Simulation summary

| crystal | symmetry | method | atomic volume [Å³/atom] | experiment |
|---|---|---|---|---|
| elpasolite Rb₂NaCrF₆ | - | r2SCAN+U | 14.8 | volume 14.91 Å³/atom (diffraction) |
| K₂Nd₂IrO₇ | R-3c, rhombohedral | r²SCAN | 14.8 | - |
| nickel metasilicate | C2/c, monoclinic | r2SCAN+U | 10.7 | - |
| CH₄LiO₃P | P2₁/c, monoclinic | r2SCAN+rVV10 | 9.7 | volume 9.95 Å³/atom (85 K, diffraction) |
| CdRhF₆ | R-3, rhombohedral | r²SCAN | 13.7 | - |
| La2NiRuO6 | P21/c | r2SCAN+U | 12.3 | volume 12.25 Å³/atom (diffraction) |
| MnCr(PO₄)₂ | P2₁/m, monoclinic | r2SCAN+U | 11.0 | - |
| Nb2P5 | Pnma | r²SCAN | 16.0 | - |
| double perovskite Sm₂CoMnO₆ | - | r2SCAN+U | 11.4 | - |
| stranskiite (CuZn₂(AsO₄)₂) | - | r²SCAN | 12.0 | volume 12.06 Å³/atom (diffraction) |
| Bi₂MgO₅ | Cmcm, orthorhombic | r²SCAN | 15.4 | - |
| Sn2Sb2Te5 | P-3m1 | r2SCAN+rVV10 | 32.3 | - |
| ScAl(BO₃)₂ | R-3, rhombohedral | r²SCAN | 8.9 | - |
| Mn₆ZnGaN₂ | Fm-3m, cubic | r²SCAN | 12.2 | - |
| ordered AgGaSe₁.₅S₀.₅ | C2, monoclinic | r²SCAN | 23.9 | - |
| SrV₂O₂F₈ | C2/m, monoclinic | r2SCAN+rVV10 | 14.2 | - |
| rubidium calcium carbonate fluoride | P-62m, hexagonal | r²SCAN | 15.3 | volume 15.51 Å³/atom (293 K, diffraction) |
| NdSbO4 | P21/c | r²SCAN | 13.3 | - |
| Sc₂V₄O₉ | P2/c, monoclinic | r2SCAN+U | 10.7 | - |
| HP-bismuth oxide | - | r²SCAN | 16.1 | Bi2O3 (P-421c): volume 16.91 Å³/atom (diffraction) |
| LaMn2SiN | Cmcm | r²SCAN | 16.0 | - |
| lithium strontium orthosilicate | P3₁21, trigonal | r²SCAN | 11.3 | - |
| CsP₄N₇ | Pnma, orthorhombic | r²SCAN | 12.3 | - |
| TlSn₂(PO₄)₃ | R-3c, rhombohedral | r²SCAN | 14.0 | - |
| CeRu₄P₁₂ | Im-3, cubic | r²SCAN | 15.4 | - |
| Pd₃Zn₂Al | P-3m1, trigonal | r²SCAN | 14.0 | - |
| HoSeF | Pnma | r²SCAN | 21.0 | - |
| Ca₃Pd₂ | R-3, rhombohedral | r²SCAN | 25.9 | - |
| CaAgF₄ | I4/mcm, tetragonal | r²SCAN | 13.7 | - |
| TaMoO₅ | C2/c, monoclinic | r2SCAN+U | 12.1 | - |
| ZrSeS | P2₁/m, monoclinic | r2SCAN+rVV10 | 24.4 | - |
| AgRhS₂ | R-3m, rhombohedral | r²SCAN | 19.3 | - |